DFT results

Within r2SCAN+rVV10 shifted to the HSE06 gap, YScSe$_{3}$ (space group C2/m, monoclinic) is found to have a n$_{∞}$ of 2.72, a high-frequency dielectric constant ε$_{∞}$ of 7.38, a n(589 nm) of 3.10, an optical birefringence (λ → ∞) of 0.047, a birefringence Δn at 589 nm of 0.135 and a threshold energy for direct absorption of 1 per micrometer of 2.36 eV. Measurements on CsCl (Fm-3m) find a refractive index of 1.534 (rock-salt, at 589 nm, high-temperature phase). Measurements on CsCl (Pm-3m) find an electronic permittivity of 2.67. rock-salt cesium chloride was studied in r2SCAN+rVV10 shifted to the HSE06 gap, where its n$_{∞}$ equals 1.58, its high-frequency dielectric constant ε$_{∞}$ equals 2.48, its n(589 nm) equals 1.59, its Abbe's number equals 49, its threshold energy for direct absorption of 1 per micrometer equals 6.33 eV and its theoretical optical absorption onset relative to E$_{g}$ equals 0.08 eV. ordered Mg$_{0.5}$Hg$_{0.5}$Se (space group Pna2$_{1}$, orthorhombic) was studied in r2SCAN+rVV10 shifted to the HSE06 gap, where its n$_{∞}$ equals 2.49, its high-frequency dielectric constant ε$_{∞}$ equals 6.22, its n(589 nm) equals 2.80, its optical birefringence (λ → ∞) equals 0.024, its birefringence Δn at 589 nm equals 0.049 and its threshold energy for direct absorption of 1 per micrometer equals 1.80 eV. Within r2SCAN shifted to the HSE06 gap, Hg2SnSiP4 (space group I-4) is found to have a n$_{∞}$ of 3.46, a high-frequency dielectric constant ε$_{∞}$ of 12.0, a n(589 nm) of 4.37, an optical birefringence (λ → ∞) of 0.037, a birefringence Δn at 589 nm of 0.027 and a threshold energy for direct absorption of 1 per micrometer of 1.30 eV. Within r2SCAN+U+rVV10 shifted to the HSE06 gap, Tl$_{3}$MnIn$_{3}$Cl$_{8}$ (space group R$\bar{3}$m, rhombohedral) is found to have a n$_{∞}$ of 2.05, a high-frequency dielectric constant ε$_{∞}$ of 4.19, a n(589 nm) of 2.17, an optical birefringence (λ → ∞) of 0.001, a birefringence Δn at 589 nm of 0.001 and a threshold energy for direct absorption of 1 per micrometer of 2.74 eV. Within r2SCAN+rVV10 shifted to the HSE06 gap, Ba$_{2}$CuAsO (space group P2$_{1}$/m, monoclinic) is found to have a n$_{∞}$ of 2.77, a high-frequency dielectric constant ε$_{∞}$ of 7.66, a n(589 nm) of 3.45, an optical birefringence (λ → ∞) of 0.442, a birefringence Δn at 589 nm of 0.601 and a threshold energy for direct absorption of 1 per micrometer of 1.28 eV. Within r2SCAN shifted to the HSE06 gap, CsScSn$_{2}$F$_{8}$ (space group P$\bar{1}$, triclinic) is found to have a n$_{∞}$ of 1.66, a high-frequency dielectric constant ε$_{∞}$ of 2.75, a n(589 nm) of 1.70, an optical birefringence (λ → ∞) of 0.175, a birefringence Δn at 589 nm of 0.225 and an Abbe's number of 21. Cs$_{2}$LiFeH$_{6}$ (space group P$\bar{3}$m1, trigonal) was studied in r2SCAN shifted to the HSE06 gap, where its n$_{∞}$ equals 1.71, its high-frequency dielectric constant ε$_{∞}$ equals 2.94, its n(589 nm) equals 1.74, its optical birefringence (λ → ∞) equals 0.013, its birefringence Δn at 589 nm equals 0.016 and its Abbe's number equals 34. Within r2SCAN+U shifted to the HSE06 gap, K$_{2}$CoCl$_{2}$F$_{2}$ (space group C2/m, monoclinic) is found to have a n$_{∞}$ of 1.59, a high-frequency dielectric constant ε$_{∞}$ of 2.52, a n(589 nm) of 1.60, an optical birefringence (λ → ∞) of 0.056, a birefringence Δn at 589 nm of 0.061 and an Abbe's number of 53. GdBiCu$_{2}$O$_{2}$S$_{2}$ (space group P4mm, tetragonal) was studied in r2SCAN shifted to the HSE06 gap, where its n$_{∞}$ equals 2.80, its high-frequency dielectric constant ε$_{∞}$ equals 7.82, its n(589 nm) equals 3.08, its optical birefringence (λ → ∞) equals 0.076, its birefringence Δn at 589 nm equals 0.050 and its threshold energy for direct absorption of 1 per micrometer equals 1.77 eV. Sn$_{2}$WO$_{5}$ (space group P2$_{1}$/c, monoclinic) was studied in r2SCAN+rVV10 shifted to the HSE06 gap, where its n$_{∞}$ equals 2.32, its high-frequency dielectric constant ε$_{∞}$ equals 5.39, its n(589 nm) equals 2.49, its optical birefringence (λ → ∞) equals 0.188, its birefringence Δn at 589 nm equals 0.288 and its Abbe's number equals 9.1. Within r2SCAN shifted to the HSE06 gap, LiH$_{3}$F$_{4}$ (space group R$\bar{3}$c, rhombohedral) is found to have a n$_{∞}$ of 1.35, a high-frequency dielectric constant ε$_{∞}$ of 1.81, a n(589 nm) of 1.35, an optical birefringence (λ → ∞) of 0.069, a birefringence Δn at 589 nm of 0.070 and an Abbe's number of 140. Within r2SCAN+rVV10 shifted to the HSE06 gap, RbGdTeS (space group R3m, rhombohedral) is found to have a n$_{∞}$ of 2.39, a high-frequency dielectric constant ε$_{∞}$ of 5.72, a n(589 nm) of 2.66, an optical birefringence (λ → ∞) of 0.145, a birefringence Δn at 589 nm of 0.293 and a threshold energy for direct absorption of 1 per micrometer of 2.54 eV. C$_{13}$H$_{13}$NO$_{2}$ (space group Cc, monoclinic) was studied in r2SCAN+rVV10 shifted to the HSE06 gap, where its n$_{∞}$ equals 1.75, its high-frequency dielectric constant ε$_{∞}$ equals 3.06, its n(589 nm) equals 1.78, its optical birefringence (λ → ∞) equals 0.195, its birefringence Δn at 589 nm equals 0.222 and its Abbe's number equals 29. TlBa2YF8 (space group I-4m2) was studied in r2SCAN shifted to the HSE06 gap, where its n$_{∞}$ equals 1.60, its high-frequency dielectric constant ε$_{∞}$ equals 2.57, its n(589 nm) equals 1.62, its optical birefringence (λ → ∞) equals 0.002, its birefringence Δn at 589 nm equals 0.004 and its Abbe's number equals 52. Within r2SCAN+rVV10 shifted to the HSE06 gap, CuAuAl$_{2}$Te$_{4}$ (space group I$\bar{4}$, tetragonal) is found to have a n$_{∞}$ of 2.96, a high-frequency dielectric constant ε$_{∞}$ of 8.74, a n(589 nm) of 3.45, an optical birefringence (λ → ∞) of 0.021, a birefringence Δn at 589 nm of 0.035 and a threshold energy for direct absorption of 1 per micrometer of 1.89 eV. Within r2SCAN+rVV10 shifted to the HSE06 gap, Rb2P3 (space group Fmmm) is found to have a n$_{∞}$ of 2.44, a high-frequency dielectric constant ε$_{∞}$ of 5.95, a n(589 nm) of 3.21, an optical birefringence (λ → ∞) of 0.655, a birefringence Δn at 589 nm of 1.575 and a threshold energy for direct absorption of 1 per micrometer of 1.82 eV. Li2AgPS4 (space group Pmn21) was studied in r2SCAN shifted to the HSE06 gap, where its n$_{∞}$ equals 2.19, its high-frequency dielectric constant ε$_{∞}$ equals 4.79, its n(589 nm) equals 2.28, its optical birefringence (λ → ∞) equals 0.071, its birefringence Δn at 589 nm equals 0.095 and its Abbe's number equals 18. HgNp(PO$_{4}$)$_{2}$ (space group C2/m, monoclinic) was studied in r2SCAN shifted to the HSE06 gap, where its n$_{∞}$ equals 1.70, its high-frequency dielectric constant ε$_{∞}$ equals 2.89, its n(589 nm) equals 1.72, its optical birefringence (λ → ∞) equals 0.068, its birefringence Δn at 589 nm equals 0.072 and its Abbe's number equals 49. ordered K$_{2}$ZnGe$_{0.5}$Si$_{0.5}$ (space group Amm2, orthorhombic) was studied in r2SCAN shifted to the HSE06 gap, where its n$_{∞}$ equals 2.93, its high-frequency dielectric constant ε$_{∞}$ equals 8.61, its n(589 nm) equals 4.32, its optical birefringence (λ → ∞) equals 0.545, its birefringence Δn at 589 nm equals 1.839 and its threshold energy for direct absorption of 1 per micrometer equals 1.11 eV. Li$_{3}$Nb$_{7}$O$_{19}$ (space group P6$_{3}$/m, hexagonal) was studied in r2SCAN shifted to the HSE06 gap, where its n$_{∞}$ equals 2.30, its high-frequency dielectric constant ε$_{∞}$ equals 5.29, its n(589 nm) equals 2.39, its optical birefringence (λ → ∞) equals 0.061, its birefringence Δn at 589 nm equals 0.076 and its Abbe's number equals 19. Within r2SCAN+rVV10 shifted to the HSE06 gap, RbNdIn2I6 (space group R3) is found to have a n$_{∞}$ of 2.13, a high-frequency dielectric constant ε$_{∞}$ of 4.54, a n(589 nm) of 2.29, an optical birefringence (λ → ∞) of 0.046, a birefringence Δn at 589 nm of 0.080 and an Abbe's number of 8.3. Within r2SCAN+rVV10 shifted to the HSE06 gap, RbPaAs$_{2}$ (space group R$\bar{3}$m, rhombohedral) is found to have a n$_{∞}$ of 3.02, a high-frequency dielectric constant ε$_{∞}$ of 9.13, a n(589 nm) of 4.72, an optical birefringence (λ → ∞) of 0.684, a birefringence Δn at 589 nm of 2.205 and a threshold energy for direct absorption of 1 per micrometer of 2.00 eV. K2Pd(SO4)2 (space group P-1) was studied in r2SCAN shifted to the HSE06 gap, where its n$_{∞}$ equals 1.62, its high-frequency dielectric constant ε$_{∞}$ equals 2.61, its n(589 nm) equals 1.65, its optical birefringence (λ → ∞) equals 0.153, its birefringence Δn at 589 nm equals 0.186 and its Abbe's number equals 28.